Crystal & Space group & Case & Functional & Remark & Volume [A^3/atom] & lab value \\
\hline
AuSeCl & P-1 & - & PET-OMat-S+D3(BJ) (machine-learned potential) & - & 26.2 & - \\
Pb4Ge2S3Se3 & C2/m & - & MACE-MPA-0 (machine-learned potential) & - & 26.6 & - \\
WTiS2Se2 & R3m & - & LDA & - & 18.5 & - \\
Pt4S2Se5Te & P3m1 & +1.5% biaxial strain in the (0001) plane & r2SCAN+D3(BJ) & - & 20.8 & - \\
In2Ga4N3Sb3 & P3m1 & - & r2SCAN & - & 20.9 & - \\
RuIr3 & Pm-3m & - & PBEsol & - & 13.9 & - \\
Ga2GeSe & I-42d & - & HSE06 & - & 24.0 & - \\
NaAgN2O6 & R-3 & - & PBEsol+D3(BJ) & - & 12.1 & - \\
ZrTi2Al4 & I4/mmm & - & PET-OMAD-S (machine-learned potential) & - & 16.9 & - \\
SrGaB2O6 & R-3 & - & HSE06 & - & 11.4 & - \\
SrSi2 & P63mc & - & optB88-vdW & - & 24.4 & SrSi2 (P4332): volume = 23.04 Å³/atom (diffraction) \\
Sn2GeSi & Fmm2 & - & PBEsol & - & 29.2 & - \\
AuNiIn & F-43m & - & r2SCAN & - & 19.3 & - \\
Ca2GeO4 & Pbam & - & rigid-ion Morse (force field) & - & 12.0 & Ca2GeO4 (Pnma): volume = 14.46 Å³/atom (295 K, diffraction) \\
Cd2Hg2S3Se & Amm2 & - & r2SCAN & - & 26.5 & - \\
Y2GeSe & R-3m & - & HISS & - & 25.1 & - \\
SnTe & P63mc & - & LDA & - & 31.2 & SnTe (Fm-3m): volume = 31.11 Å³/atom (diffraction) \\
Ca2Rh & I4/mmm & - & SevenNet-0 (machine-learned potential) & doubtful: it relaxed to a cell whose proportions differ from the given one's by over 8% & 25.7 & - \\
S & Cmme & at 1 GPa & rVV10 & - & 23.2 & S (Fddd) at ambient pressure: volume = 25.52 Å³/atom (diffraction) \\
NaGeSb & P63mc & -1% biaxial strain in the (0001) plane & optB88-vdW & - & 28.1 & - \\
chalcopyrite-type ZnGeP2 & - & -1% biaxial strain in the (110) plane & HSE06 & - & 19.8 & unstrained ZnGeP2 (I-42d): volume = 20.05 Å³/atom (diffraction) \\
Sc2YAlN4 & P4mm & - & HSE06 & - & 11.7 & - \\
Co2PdAl3 & P4/mmm & - & r2SCAN & - & 12.3 & - \\
B2 CoAl & Pm-3m & +2% biaxial strain in the (111) plane & AM05 & - & 11.6 & - \\
SbSe5 & P2/m & - & PBEsol & - & 23.9 & - \\
Te & P3121 & +0.5% uniaxial strain along [0001] & PBEsol & doubtful: it relaxed to a cell whose proportions differ from the given one's by over 8% & 32.1 & unstrained Te (P3121): volume = 33.99 Å³/atom (diffraction) \\
LaAuZn2In & F222 & - & PBEsol & - & 20.8 & - \\
Al3B2P3Sb2 & R3m & - & r2SCAN & - & 19.8 & - \\
CoNi5 & P4/mmm & -1.6% uniaxial strain along [110] & MACE-MPA-0 (machine-learned potential) & - & 10.9 & - \\
CdIn4Sb4Se & R3m & - & r2SCAN & - & 34.1 & - \\
Ca2PBr & R-3m & - & LDA & - & 24.9 & - \\
HfIr3 & Pm-3m & - & MS-B86bl & - & 15.0 & volume = 15.13 Å³/atom (diffraction) \\